DFT results

We ran HSE on GaCd₂CuSe₂S₂ (#8) and found that its computed electronic band gap is 1.09 eV.
When CdIn₂Se₄ (cadmium indium selenide) (#121) is calculated with HSE, the computed electronic band gap is 1.66 eV. Experiment gives CdIn2Se4 (α, P-42m) a band gap of 1.55 eV (indirect, photoconductivity).
We ran HSE on GaCsPH (#156) and found that its computed electronic band gap is 2.28 eV.
When GaGeSe (#166) is calculated with HSE, the computed electronic band gap is 1.03 eV.
When LiCuV₂O₆ (lithium copper vanadium oxide) (#146) is calculated with r2SCAN+U, the computed electronic band gap is 1.20 eV.
We ran evGW0 on Ba₂ZnS₃ (barium zinc sulfide) (#62) and found that its computed electronic band gap is 3.68 eV. In the lab, Ba2ZnS3 (Pnma) shows a band gap of 3.18 eV (powder, optical absorption spectrum).
When SnNb₂O₆ (tin niobium oxide) (#15) is calculated with HSE06 with spin-orbit coupling, the computed electronic band gap is 2.52 eV. In experiments on SnNb2O6 (C2/c), the optical gap is 2.33 eV (roughly, with about 2.45 eV in most powders from a flux, at an unstated temperature, by diffuse reflectance).
When ScNbSi (scandium niobium silicide) (#129) is calculated with r²SCAN, the computed electronic band gap is 0.00 eV.
When Ba₂ZnSb₂ (barium zinc antimonide) (#72) is calculated with r²SCAN, the computed electronic band gap is 0.60 eV.
When CaBi₂Se₄ (calcium bismuth selenide) (#166) is calculated with G0W0 with spin-orbit coupling, the computed electronic band gap is 1.00 eV.
When Ti₂AlGe₃ (titanium aluminum germanide) (#59) is calculated with r²SCAN, the computed electronic band gap is 0.00 eV.
We ran G0W0 with spin-orbit coupling on Pb₃TiO₅ (lead titanium oxide) (#4) and found that its computed electronic band gap is 3.96 eV.
When Ta₂Ga₄C₅ (tantalum gallium carbide) (#166) is calculated with r²SCAN, the computed electronic band gap is 0.00 eV.
We ran r²SCAN on Fe₆CoGe (iron cobalt germanide) (#166) and found that its computed electronic band gap is 0.00 eV.
When ZnTe (zinc telluride) is calculated with DD-r2SCANH with spin-orbit coupling, the computed electronic band gap is 2.20 eV. In the lab, it shows a band gap of 2.25 eV (zinc blende).
When Bi₄Te₃S₃ (#160) is calculated with HSE06+D3, the computed electronic band gap is 0.56 eV. In the lab, Bi2Te1.5S1.5 (alloy, R-3m) shows a band gap of 0.2 eV (ARPES at 10-80 K).
When CaGeTe2 (Pm) is calculated with DD-r2SCANH with spin-orbit coupling, the computed electronic band gap is 1.17 eV.
When Sn₂Zn₂Sb₃P (#5) is calculated with r²SCAN, the computed electronic band gap is 0.26 eV.
When Al₃Sr₃Ge₂SbO₁₄ (#150) is calculated with DD-r2SCANH with spin-orbit coupling, the computed electronic band gap is 7.30 eV.
We ran DD-r2SCANH with spin-orbit coupling on La₂Si₃O₉ (#176) and found that its computed electronic band gap is 7.87 eV.
When dolomite-type BaSnB₂O₆ is calculated with HSE, the computed electronic band gap is 5.73 eV.
When LiTaTeO6 (P-31c) is calculated with HSE, the computed electronic band gap is 4.02 eV.
We ran DD-r2SCANH with spin-orbit coupling on InGa₂P₃ (indium gallium phosphide) (#44) and found that its computed electronic band gap is 2.25 eV.
We ran DD-RSH-CAM with spin-orbit coupling on LiTlCdSe₃ (lithium thallium cadmium selenide) (#8) and found that its computed electronic band gap is 1.69 eV.